Simulation summary

When In$_{2}$AlGaSe$_{4}$ (I$\bar{4}$2m) is calculated with DFT-LDA (remark: doubtful: it includes the strain energy of another functional's geometry), the enthalpy of formation is -0.57 eV/atom.

We ran MACE-MPA-0 (machine-learned potential) on ordered Hf$_{0.5}$Zr$_{0.5}$Au (P4mm) and found that its cell volume per atom is 19.5 Å^3/atom.

Measurements on InGa2N3 (alloy, P63mc) find an electron mobility of 65 cm²/(V s) (film, doped, 300 nm, 1.7e+19 carriers per cm³, along c, 295 K, Hall mobility, mid-infrared optical Hall effect). We ran PBEsol on HSE06 bands + SOC on InGa$_{2}$N$_{3}$ (I$\bar{4}$m2) (+1.5% uniaxial deformation along [001]) and found that its directionally averaged electron mobility at 300 K is 2331 cm²/Vs, its electron mobility along the stress direction at 300 K is 2397 cm²/Vs, its average μ$_{e}$ perpendicular to the stress direction at T = 300 K is 2298 cm²/Vs, its μ$_{p}$ at 300 K (isotropic average) is 114.4 cm²/Vs, its hole mobility parallel to the applied stress at 300 K is 101.8 cm²/Vs and its average μ$_{h}$ normal to the stress axis at 300 K is 120.7 cm²/Vs.

When NbMo$_{4}$Si (Amm2) is calculated with r2SCAN meta-GGA, the cell volume per atom is 15.4 Å^3/atom.

We ran DFT (PBEsol) on HfZr$_{2}$Ir$_{6}$Pt$_{3}$ (C2/m) and found that its enthalpy of formation is -0.85 eV/atom.

We ran optB88-vdW on rock-salt ScN (Fm-3m) (+3% biaxial strain in the (110) plane, other dimensions held) and found that its near-Fermi-level density of states (DOS, window half-width ≈ 0.2 eV) is 0.016 states/eV per atom, its energy relative to the unstrained structure is 30.51 meV atom⁻¹ and its average in-plane stress (σ$_{xx}$ + σ$_{yy}$)/2 (tensile > 0) is 13.41 GPa.

We ran HSE06 hybrid DFT on W$_{2}$MoSi (Ama2) and found that its enthalpy of formation is -0.15 eV/atom.

When NaBiTi2O6 (Imm2) is calculated with MACE-MPA-0 (machine-learned potential) (remark: without LO-TO splitting), the highest-frequency Γ mode without LO–TO splitting is 790 cm-1.

When ordered Ba$_{2}$Zn$_{0.5}$Cd$_{0.5}$ (Cmmm) ((001)-plane biaxial strain: -4.5%, cell clamped out of plane) is calculated with HSE06 hybrid DFT, the softest optical mode frequency at q = 0 (negative if unstable) is 31.43 cm-1.

We ran DFT (PBEsol) on CaGeP$_{2}$ (I$\bar{4}$2d) (remark: without LO-TO splitting) and found that its highest-frequency Γ mode without LO–TO splitting is 399 cm-1.

We ran r2SCAN+D3(BJ) on PtSSe (P3m1) (at 6 GPa) and found that its softest optical mode frequency at q = 0 (negative if unstable) is 40.43 cm-1.

When BaYPd$_{2}$Al$_{4}$ (Amm2) is calculated with DFT (PBEsol), the near-Fermi-level density of states (DOS, window half-width ≈ 0.2 eV) is 0.580 states/eV per atom, the G$_{VRH}$ is 29.89 GPa, the aggregate Young's modulus Y (VRH) is 77.94 GPa, the Poisson's ratio from the Hill-averaged bulk and shear moduli is 0.304, the longitudinal wave speed c$_{L}$ in a polycrystal is 4.431 km s⁻¹ and the transverse sound velocity v$_{t}$ of the polycrystalline aggregate is 2.353 km s⁻¹.

When Na4CuI5 (Immm) is calculated with HSE06 hybrid DFT, the theoretical density is 4.127 g/cm³, the mean distance to the closest neighbouring atom is 3.099 angstrom, the lattice parameter a is 4.402 angstrom, the b-axis length is 6.417 angstrom, the lattice constant c is 22.51 angstrom and the average Cu-site bond length (6 nearest neighbors) is 3.028 angstrom.

We ran HISS on Ca$_{2}$Pd$_{4}$SiGeAs$_{2}$ (Amm2) and found that its cell volume per atom is 18.3 Å^3/atom.

We ran SOGGA on ordered Hf$_{0.75}$Zr$_{0.25}$ (Pm$\bar{3}$m) and found that its near-Fermi-level density of states (DOS, window half-width ≈ 0.2 eV) is 1.452 states/eV per atom and its mean carrier speed at the Fermi energy is 4.136 10⁵ m/s.

When Ni$_{6}$CoSb (P$\bar{6}$m2) is calculated with HSE06 hybrid DFT, the near-Fermi-level density of states (DOS, window half-width ≈ 0.2 eV) is 0.398 states/eV per atom, the spin polarization around the Fermi energy is -36.72 % and the max. atomic spin moment m$_{s}$ is 2.240 μB.

We ran DFT (PBEsol) on TiPt4 (I4/m) and found that its near-Fermi-level density of states (DOS, window half-width ≈ 0.4 eV) is 1.104 states/eV per atom, its G$_{VRH}$ is 95.28 GPa, its aggregate Young's modulus Y (VRH) is 255.0 GPa, its elastic stiffness c11 is 385.4 GPa, its elastic stiffness c12 is 186.2 GPa and its elastic stiffness c13 is 217.4 GPa.

We ran TASK on Cd$_{2}$Zn$_{2}$SeTe$_{3}$ (R3m) and found that its electron band mass is 0.17 mₑ.

We ran r2SCAN meta-GGA on ordered Mg$_{0.75}$Zn$_{0.25}$O (Pmm2) (at 4 GPa) and found that its lattice parameter a is 3.451 angstrom, its b-axis length is 4.184 angstrom, its lattice constant c is 5.964 angstrom, its theoretical density is 3.901 g/cm³, its mean distance to the closest neighbouring atom is 1.985 angstrom and its minimum first-shell coordination distance d$_{min}$ of Mg is 1.975 angstrom.

When Ru3PtCu2Al6 (I4mm) is calculated with DFT (PBEsol), the enthalpy of formation is -0.63 eV/atom.

We ran rVV10 on ZrS$_{2}$Br$_{2}$ (C2/m) (under biaxial strain of +2% in the (001) plane) and found that its softest optical mode frequency at q = 0 (negative if unstable) is 56.59 cm-1.

We ran PET-OMat-S (machine-learned potential) on InAlB$_{2}$As$_{4}$ (Pmm2) and found that its Debye temperature from elastic wave velocities is 384.5 K.

When Zn$_{4}$SeS$_{2}$Te (Cm) (under uniaxial strain of +3.6% in the [100] direction, other dimensions fixed) is calculated with HSE06 hybrid DFT, the computed E$_{g}$ (direct) is 1.479 eV, the energy relative to the unstrained structure is 9.569 meV atom⁻¹ and the stress along the uniaxial loading direction (positive for tension) is 3.624 GPa.

When Hf$_{3}$Mg$_{2}$ (R$\bar{3}$m) is calculated with vdW-DF-C09 (remark: without LO-TO splitting), the highest-frequency Γ mode without LO–TO splitting is 306 cm-1.

When Ba$_{2}$AlTaO$_{6}$ (P4/mmm) is calculated with TASK, the computed electronic band gap is 1.71 eV.

We ran r2SCAN meta-GGA on Mg$_{5}$ZnO$_{6}$ (R32) and found that its lattice parameter a is 6.019 angstrom, its lattice constant c is 12.63 angstrom, its theoretical density is 3.557 g/cm³, its mean distance to the closest neighbouring atom is 2.004 angstrom, its minimum first-shell coordination distance d$_{min}$ of Mg is 2.002 angstrom and its maximum first-shell bond length around magnesium is 2.105 angstrom.

When BeZn3Se4 (I-42m) is calculated with vdW-DF3-opt2, the computed E$_{g}$ (direct) is 1.711 eV.

Experimentally, SnS2 (P-3m1) has a smallest direct gap of 2.88 eV (optical measurement). We ran BLYP on SnS2 (Pna21) and found that its computed E$_{g}$ (direct) is 1.635 eV.

When Mg$_{3}$Ga$_{3}$Si$_{2}$TaO$_{14}$ (P321) is calculated with r2SCAN+D3(BJ), the cell volume per atom is 10.9 Å^3/atom.

We ran HLE17 on Ga$_{2}$AlP$_{2}$Bi (I$\bar{4}$m2) (remark: doubtful: the gap is so narrow that the bands may be crossed or inverted) and found that its computed electronic band gap is 0.09 eV.

When Ni3Sn (P63/mmc) (+1.6% biaxial strain in the (10-10) plane, other dimensions held) is calculated with WC, the near-Fermi-level density of states (DOS, window half-width ≈ 0.2 eV) is 0.641 states/eV per atom.

We ran rev-vdW-DF2 on AsSeBr (P3m1) and found that its directionally averaged hole effective mass (harmonic mean) is 0.670 mₑ, its G$_{VRH}$ is 17.11 GPa, its aggregate Young's modulus Y (VRH) is 42.97 GPa, its elastic stiffness c11 is 80.47 GPa and its elastic stiffness c12 is 23.44 GPa.